Calculated properties

| Compound | Symmetry | Theory | Remark | ΔE_f [eV atom⁻¹] | measured |
|---|---|---|---|---|---|
| scheelite strontium tungstate | - | DFT-PBEsol | - | -2.71 | formation enthalpy = -1656 kJ/mol, or -2.861 eV/atom (tetragonal) |
| SnPbGe4S2Te4 | Cm | DFT-PBEsol | - | -0.22 | - |
| CuInSiTe4 | I-4 | DFT-PBEsol | - | -0.13 | - |
| Be2Si2N3Sb | C2 | r²SCAN+D3(BJ) | doubtful: it includes the strain energy of another functional's geometry | -0.64 | - |
| Mg5Hg3S8 | P3m1 | DFT-r2SCAN | - | -1.12 | - |
| W3Mo2Ru | P4/mmm | DFT-HSE06 | doubtful: it includes the strain energy of another functional's geometry | 0.12 | - |
| WTi3N4 | Pmm2 | DFT-PBEsol | - | -1.42 | - |
| Ti3S4Se2 | P3m1 | SOGGA11 | doubtful: it includes the strain energy of another functional's geometry | -1.17 | - |
| WNbGe2Si2 | Cm | DFT-PBEsol | - | -0.35 | - |
| praseodymium copper nickel boride Pr2CuNi3B4 | C222 | PET-OMat-S (machine-learned potential) | - | -0.25 | - |
| SbBiTeSe2 | Cm | DFT-PBEsol | doubtful: it includes the strain energy of another functional's geometry | -0.24 | - |
| Nb-Co-Rh compound Nb2Co5Rh | I4/mmm | RPA@r²SCAN | - | -0.13 | - |
| Ca-La-Pd-Cu compound CaLaPdCu | F-43m | DFT-HSE06 | doubtful: it includes the strain energy of another functional's geometry | -0.49 | - |
| RbN3 (rubidium azide) | P4/mmm | DFT-PBEsol | - | -0.20 | RbN3 (I4/mcm): formation enthalpy = -0.42 kJ/mol (298 K) |
| strontium osmium iridium selenide SrOsIrSe6 | P312 | DFT-HSE06 | - | -0.45 | - |
| Zr-Hf-Mo compound ZrHfMo | P3m1 | r²SCAN+rVV10 | - | 0.03 | - |
| tin molybdenum oxide SnMoO4 | I41md | DFT-PBEsol | not the ground state | -1.75 | - |
| Ti6PdCu | Pm-3 | DFT-HSE06 | doubtful: it includes the strain energy of another functional's geometry | -0.17 | - |
| MgCu2SnSSe3 | Cm | DFT-HSE06 | - | -0.68 | - |
| Sn3S2SeTe3 | R3 | rVV10 | - | -0.19 | - |
| Cu2GeSe3 | Cc | SCAN+rVV10 | doubtful: it includes the strain energy of another functional's geometry | -0.25 | formation enthalpy = -170 kJ/mol (at 298 K, by electromotive force measurements) |
| ordered Ga0.2In0.8As | Imm2 | r²SCAN+SOC | doubtful: it includes the strain energy of another functional's geometry | -0.40 | - |
| WCu5 | Cmmm | r²SCAN+SOC | - | 0.34 | - |
| AgGaTe2 (silver gallium telluride) | I-42d | optB88-vdW | - | -0.24 | formation enthalpy = -140.2 kJ/mol |